GGA-PBEsol run on Lu₃ScS₃O₄ (Amm2) finished: calculated lowest direct band-gap energy E_dir = 1.730 eV
HSE06 hybrid DFT run on LaZn₂Al₂ (I4/mmm) finished: mean atomic volume = 20 Å³/atom; vs experimental value: volume 20.29 Å³/atom (diffraction)
MACE-MPA-0 (machine-learned potential) run on LaPdGe2Si (I4mm), +2% biaxial strain in the (100) plane, other dimensions held finished: min. optical phonon freq. at Γ (imag. as negative) = 80.43 1/cm
HSE06 hybrid DFT run on Co₂SbAsSe₂ (P2₁) finished: E_f = -0.3 eV per atom
HSE06 hybrid DFT run on NbRuSi (P4/nmm) finished: mean atomic volume = 15 Å³/atom
GGA-PBEsol run on NaHTe (C2) finished: E_f = -0.3 eV per atom
LAK run on Ti5Pt3 (P-4m2) (remark: doubtful: it includes the strain energy of another functional's geometry) finished: E_f = -0.8 eV per atom
SevenNet-l3i5 (machine-learned potential) run on Hf4ZrCu (P4/mmm) finished: arithmetic mean of the Voigt and Reuss shear moduli = 25.80 GPa, polycrystalline Young's modulus (Hill) = 71.12 GPa, elastic constant C11 = 134.2 GPa, elastic constant C12 = 76.95 GPa, elastic constant C13 = 84.97 GPa, elastic constant C33 = 115.2 GPa
HSE06+BSE run on NaRa₂O₆Br (Fm-3m), -1.5% biaxial strain parallel to (001) finished: Eb (lowest direct exciton) = 1.104 eV
MACE-MPA-0 (machine-learned potential) run on Sr2Li2CoO2S2 (I4/mmm) (remark: doubtful: it relaxed to a cell whose proportions differ from the given one's by over 8%) finished: min. optical phonon freq. at Γ (imag. as negative) = 77.69 1/cm
MACE-MPA-0 (machine-learned potential) run on ordered Ba₀.₅Ca₀.₅Cu₂Si₂ (Cmmm) (remark: without LO-TO splitting) finished: highest optical phonon frequency at Γ = 352 1/cm
HSE06 hybrid DFT run on indium monobromide (Cmcm), fixed InI cell finished: average nearest-neighbor distance = 2.939 Å, mean distance between the bromine site and the 5 closest atoms = 3.367 Å
r2SCAN meta-GGA run on B4P3Sb (Amm2) finished: mean atomic volume = 13 Å³/atom
G0W0+BSE run on Na2H2Cl3F (Pm) finished: Eb (lowest direct exciton) = 1.059 eV, optical gap (lowest bright exciton) = 7.320 eV, n(589 nm) with excitonic effects = 1.578
GGA-PBEsol run on MgVO₃ (Cmcm), -1% [001] uniaxial strain finished: total magnetic moment per atom = 0.2 μB/atom
r2SCAN meta-GGA run on ordered IrPTe₀.₅S₀.₅ (P2₁) finished: hole effective mass (harmonic mean over directions) = 0.512 m0, highest zone-center phonon frequency of the computed cell = 426.2 1/cm, IrPTe–IrPS mixing energy (P213 endmembers as reference) = 91.10 meV per atom
HSE06 hybrid DFT run on ottemannite (ditin trisulfide) (Pnma), +1.5% strain along [010], no Poisson relaxation finished: average nearest-neighbor distance = 2.552 Å, minimum first-shell coordination distance d_min of S = 2.505 Å, d_max from S to its first coordination shell = 2.678 Å
GGA-PBEsol run on Al2C3 (C2/m) (remark: doubtful: it relaxed to a cell whose proportions differ from the given one's by over 8%) finished: electronic density of states near the Fermi level (within about 0.2 eV) = 0.216 states/eV per atom, arithmetic mean of the Voigt and Reuss shear moduli = 110.4 GPa, polycrystalline Young's modulus (Hill) = 271.7 GPa, Poisson's ratio from the Hill-averaged bulk and shear moduli = 0.231, polycrystalline P-wave velocity = 9.827 km/s, isotropic aggregate VS = 5.813 km/s
r2SCAN meta-GGA run on Cu₃Sc₃SiSe₈ (P-4), -3.6% biaxial strain parallel to (001) (remark: without LO-TO splitting) finished: highest optical phonon frequency at Γ = 402 1/cm
r2SCAN meta-GGA run on caesium hexafluoroosmate(V) (R-3m) finished: min. optical phonon freq. at Γ (imag. as negative) = -37.88 1/cm
optPBE-vdW run on Rh₃Pd₃Zn₃InGa₂ (Cmm2) finished: mean atomic volume = 15 Å³/atom
HSE06 hybrid DFT run on Ga₃AlBAs₅ (R3m), fixed Ga₃AlBP₅ cell finished: calculated bandgap = 1.0 eV
PET-OMat-S (machine-learned potential) run on Ti3Co2Cu (P4/mmm) finished: arithmetic mean of the Voigt and Reuss shear moduli = 40.56 GPa, polycrystalline Young's modulus (Hill) = 111.1 GPa, elastic constant C11 = 174.9 GPa, elastic constant C12 = 123.9 GPa, elastic constant C13 = 126.0 GPa, elastic constant C33 = 180.2 GPa
GFN1-xTB (tight binding) run on SnSi3 (Cm), +3% biaxial strain in the (001) plane finished: mean atomic volume = 25 Å³/atom